DFT results

Crystal, Symmetry, System, observed, Functional, Calculated band-gap energy [eV]
rock-salt cadmium selenide, -, relaxed from the rocksalt structure, CdSe (phase not stated): band gap 1.7 eV (n-type electrode), r2SCAN+D4, 0.00
K₂SnCl₆ (potassium hexachlorostannate), No. 14, +2.4% isotropic strain within the (010) plane, -, HSE06@PBE, 4.26
WSeTe, Pm, -, -, LDA, 0.00
Ru₂SrBaO₆, No. 38, uniaxial strain ε = -0.5% along [001], -, vdW-DF-cx, 0.00
PbCdTe₂, No. 156, lattice parameters set to CdHgTe₂ values, -, B3LYP, 0.74
wurtzite GaN, P63mc, +1% uniaxial strain along [1-100], "unstrained GaN (2H, P63mc): band gap 3.4 eV", WC, 1.75
PbTi2SnO6, P4mm, -, -, HSE06, 1.95
AlSbP2Br2, P2/m, at 4 GPa, -, PBE+D3(BJ), 0.00
Y₂GaN₃, No. 156, -, -, GW (G0W0@PBE), 1.55
InAg3, Fm-3m, -, -, PBEsol, 0.00
4H-zinc sulfide, No. 186, +1.2% isotropic strain within the (0001) plane, "unstrained ZnS (4H, P63mc): band gap 3.85 eV", PBEsol, 2.04
Al3SbAs2O12, C2, on the lattice of Al3As2PO12, -, PBE0@PBE, 5.82
PtZrS₂Se₂, No. 164, -, -, LAK, 0.18
Li8HfO6, R-3, +3.6% biaxial strain in the (0001) plane, -, HSE06@PBE, 6.84
GaInSc₂N₄, No. 11, -, -, PBE0, 3.32
TlCsI₂, No. 164, -, -, SCAN, 3.13
PdSiAs, No. 216, -, -, r2SCAN, 0.00
AlGaO3, R3c, +3.6% biaxial strain in the (0001) plane, "AlGaO3 (alloy, R-3c): band gap 6.45 eV (film, XPS energy-loss onset)", PBE0, 5.94
SnSi3, P-4m2, on the lattice of GeSi3, -, AM05, 0.00
Al₃Rh₂Ir, No. 12, -3.6% isotropic strain within the (001) plane, -, PBEsol, 0.00
ZrS₂ (zirconium disulfide), -, two-dimensional (2D) nanosheet, -, LDA, 0.92
ordered GaP₀.₅As₀.₅, No. 160, lattice parameters set to In₂PAs values, "unstrained GaP0.5As0.5 (alloy, F-43m): band gap 2.0 eV (300 K)", r2SCAN+D4, 0.00
InGa2AlP4, Pm, -, -, GW (G0W0@PBE), 1.84
Sn3Ge2Si, Cm, -, -, PBEsol, 0.00
Ni₂Si (dinickel silicide), No. 194, lattice parameters set to Ni₂Ge values, "unstrained Ni2Si (Pnma): band gap 0 eV (metallic, no gap)", r2SCAN, 0.00
B1 cesium iodide, -, -, "CsI (phase not stated): band gap 6.2 eV (Tl-activated, approximate)", HSE06@PBE, 4.81
Li16Ta2N8O, R-3, -, -, r2SCAN, 3.92
Al₈P₂As₃Sb₃, No. 156, uniaxial strain ε = -1.2% along [0001], -, r2SCAN, 0.52
ordered WS₁.₇₅Se₀.₂₅, No. 6, -, -, PBE0@PBE, 1.98
Al₂GaInSb₄, No. 8, -, -, HSE06@PBE, 0.74
Ga₂InLuO₆, No. 164, lattice parameters set to ScInGa₂O₆ values, -, HSE06, 3.87
ordered Ga₀.₆₂₅Al₀.₃₇₅N, No. 156, -, -, HSE06@PBE, 3.74